Computed values

According to rMS-RPBEl, cubic perovskite SrVO<sub>3</sub> has an average DOS within approximately ±0.2 eV of the Fermi level of 0.344 states/eV per atom.
At the hybrid DFT (HSE06) level, Cd2Ga2Sn3 (P-1) shows an average DOS within approximately ±0.2 eV of the Fermi level of 0.420 states/eV per atom.
According to optB88-vdW, NiTe (I4/m) has an average DOS within approximately ±0.2 eV of the Fermi level of 0.684 states/eV per atom.
At the DFT-LDA level, rhombohedral Bi<sub>3</sub>Se<sub>4</sub> (R-3m) (-3% biaxial strain in the (0001) plane) shows an average DOS within approximately ±0.2 eV of the Fermi level of 0.535 states/eV per atom and an average in-plane stress (tensile positive) of -1.567 GPa.
According to HISS, cubic MnGa<sub>4</sub> (Im-3m) (+3% shear strain between [110] and [001]) (remark: not the ground state) has an average DOS within approximately ±0.2 eV of the Fermi level of 0.334 states/eV per atom, a spin polarization near E<sub>F</sub> of 21.15 % and a largest local magnetic moment (spin contribution) of 3.137 μB. Experiment gives MnGa4 (Im-3m) an ordered moment of 0.8 μB (for Mn, at 1.5 K, by neutron powder diffraction, on a polycrystal).
According to HSEsol, CrRu2Ir6 (C2/m) (+1.6% biaxial strain in the (001) plane) has an average DOS within approximately ±0.2 eV of the Fermi level of 0.682 states/eV per atom.
At the DFT (r2SCAN) level, tetragonal SmSnO (P4/nmm) (on the lattice of LuSnO) shows an average DOS within approximately ±0.2 eV of the Fermi level of 1.027 states/eV per atom, a spin polarization near E<sub>F</sub> of 70.77 % and a largest local magnetic moment (spin contribution) of 5.012 μB.
According to DFT (r2SCAN), Sc5Co4Pb (P4/mmm) has an average DOS within approximately ±0.2 eV of the Fermi level of 0.406 states/eV per atom, a spin polarization near E<sub>F</sub> of 20.64 % and a largest local magnetic moment (spin contribution) of 1.237 μB.
According to LDA+SOC, tetragonal VPt (P4/nmm) (on the lattice of VNi) has an average DOS within approximately ±0.2 eV of the Fermi level of 0.767 states/eV per atom.
At the DFT (r2SCAN) level, tetragonal Pd<sub>5</sub>Cu (P4/mmm) (on the lattice of Pd5Ag) shows an average DOS within approximately ±0.2 eV of the Fermi level of 1.765 states/eV per atom.
At the v2-sregTM level, tetragonal V<sub>5</sub>RuGe<sub>2</sub> (P-4m2) (-2.4% uniaxial strain along [100], other dimensions held) shows an average DOS within approximately ±0.2 eV of the Fermi level of 0.535 states/eV per atom.
At the DFT (r2SCAN) level, kotulskite (palladium monotelluride) (+2.25% shear strain between [1-100] and [0001]) shows an average DOS within approximately ±0.2 eV of the Fermi level of 0.502 states/eV per atom, an average electron speed at the Fermi level of 5.903 10⁵ m/s, a strain energy of 0.572 meV/atom and a shear stress of 0.368 GPa.
At the hybrid DFT (HSE06) level, Ti2RuC (P63/mmc) shows an average DOS within approximately ±0.2 eV of the Fermi level of 0.556 states/eV per atom, an isotropic shear modulus μ (Hill approximation) of 76.28 GPa, a VRH-averaged elastic modulus E of 205.9 GPa, an elastic stiffness constant C<sub>11</sub> of 400.6 GPa, an elastic stiffness constant C<sub>12</sub> of 122.5 GPa and an elastic stiffness constant C<sub>13</sub> of 155.3 GPa.
According to DFT (PBEsol), cubic NbMoCo<sub>4</sub> (F-43m) has an average DOS within approximately ±0.2 eV of the Fermi level of 1.804 states/eV per atom.
According to hybrid DFT (HSE06), rhombohedral V<sub>2</sub>WMn<sub>2</sub> (R-3m) (remark: doubtful: a missing or small moment may come from starting with too little spin, or none) has an average DOS within approximately ±0.2 eV of the Fermi level of 0.537 states/eV per atom.
According to WC, PdPt7Sn (Imm2) has an average DOS within approximately ±0.2 eV of the Fermi level of 1.031 states/eV per atom.
According to M11-L, orthorhombic WRuCoSi<sub>3</sub> (Pmm2) has an average DOS within approximately ±0.2 eV of the Fermi level of 0.384 states/eV per atom.
At the WC level, hexagonal Mg<sub>6</sub>NiGa<sub>2</sub> (P-62m) (remark: doubtful) shows an average DOS within approximately ±0.2 eV of the Fermi level of 0.365 states/eV per atom.
At the r2SCAN+D3(BJ) level, rhombohedral Nb<sub>2</sub>GeSe<sub>2</sub> (R-3m) (-2.4% uniaxial strain along [1-100]) (remark: doubtful: the average over energy may be far from the value at the Fermi level itself, and can even change the other way) shows an average DOS within approximately ±0.2 eV of the Fermi level of 0.482 states/eV per atom.
According to DFT (r2SCAN), Fe4Pt5Ni (P4/mmm) (at 6 GPa) has an average DOS within approximately ±0.2 eV of the Fermi level of 0.751 states/eV per atom, a spin polarization near E<sub>F</sub> of -60.91 % and a largest local magnetic moment (spin contribution) of 3.224 μB.
According to AM05+U+SOC, CaSc2FeO6 (R-3) has an average DOS within approximately ±0.2 eV of the Fermi level of 0.455 states/eV per atom, a largest local magnetic moment (spin contribution) of 3.861 μB and a maximum magnitude of the site-projected orbital moment of 0.011 μB.
At the hybrid DFT (HSE06) level, cubic ordered Ta<sub>0.25</sub>Nb<sub>0.75</sub>B (Pm-3m) (+1.6% uniaxial strain along [110]) shows an average DOS within approximately ±0.2 eV of the Fermi level of 0.142 states/eV per atom, a strain energy of 3.491 meV/atom and a stress along the uniaxial loading direction (positive for tension) of 5.782 GPa.
At the DFT-LDA level, hexagonal SrPdAs (P-6m2) (on the lattice of BaPdAs) shows an average DOS within approximately ±0.2 eV of the Fermi level of 0.480 states/eV per atom and an average electron speed at the Fermi level of 5.987 10⁵ m/s.
According to DFT (r2SCAN), tetragonal Cr<sub>4</sub>Ru (I4/m) has an average DOS within approximately ±0.2 eV of the Fermi level of 1.086 states/eV per atom.
At the DFT (PBEsol) level, orthorhombic CoPtAgCu (Pmm2) (on the lattice of CoNiAgCu) shows an average DOS within approximately ±0.2 eV of the Fermi level of 0.974 states/eV per atom, an average electron speed at the Fermi level of 2.898 10⁵ m/s, a spin polarization near E<sub>F</sub> of -57.30 %, an isotropic shear modulus μ (Hill approximation) of 79.91 GPa, a VRH-averaged elastic modulus E of 220.1 GPa and a largest local magnetic moment (spin contribution) of 1.465 μB.
At the OFR2 level, tetragonal TaCrIr<sub>6</sub> (P4/mmm) shows an average DOS within approximately ±0.2 eV of the Fermi level of 0.636 states/eV per atom, a spin polarization near E<sub>F</sub> of 34.35 % and a largest local magnetic moment (spin contribution) of 1.993 μB.
According to LDA (VWN)+SOC, AlMo3 (Fm-3m) has an average DOS within approximately ±0.2 eV of the Fermi level of 0.832 states/eV per atom and an average electron speed at the Fermi level of 4.314 10⁵ m/s.
According to hybrid DFT (HSE06), CeSn (I41/amd) (remark: doubtful: the run may have ended in a false, metastable or unconverged electronic or spin state) has an average DOS within approximately ±0.2 eV of the Fermi level of 1.215 states/eV per atom, a spin polarization near E<sub>F</sub> of 59.80 % and a largest local magnetic moment (spin contribution) of 0.994 μB.
At the DFT (PBEsol) level, tetragonal SrCoCuGe<sub>2</sub> (I-4m2) (on the lattice of SrPdCuGe2) shows an average DOS within approximately ±0.2 eV of the Fermi level of 0.747 states/eV per atom, a spin polarization near E<sub>F</sub> of -23.75 % and a largest local magnetic moment (spin contribution) of 0.716 μB.
At the DFT (r2SCAN) level, A15 Zr3Au (Pm-3n) (+3% biaxial strain in the (111) plane) shows an average DOS within approximately ±0.2 eV of the Fermi level of 0.918 states/eV per atom and an average in-plane stress (tensile positive) of 4.207 GPa.
According to SCAN, tetragonal SrPtGa<sub>2</sub>Si (I4mm) (at 2.5 GPa) has an average DOS within approximately ±0.2 eV of the Fermi level of 0.365 states/eV per atom.
At the AM05 level, cubic LaNbCo<sub>4</sub> (F-43m) shows an average DOS within approximately ±0.2 eV of the Fermi level of 1.322 states/eV per atom.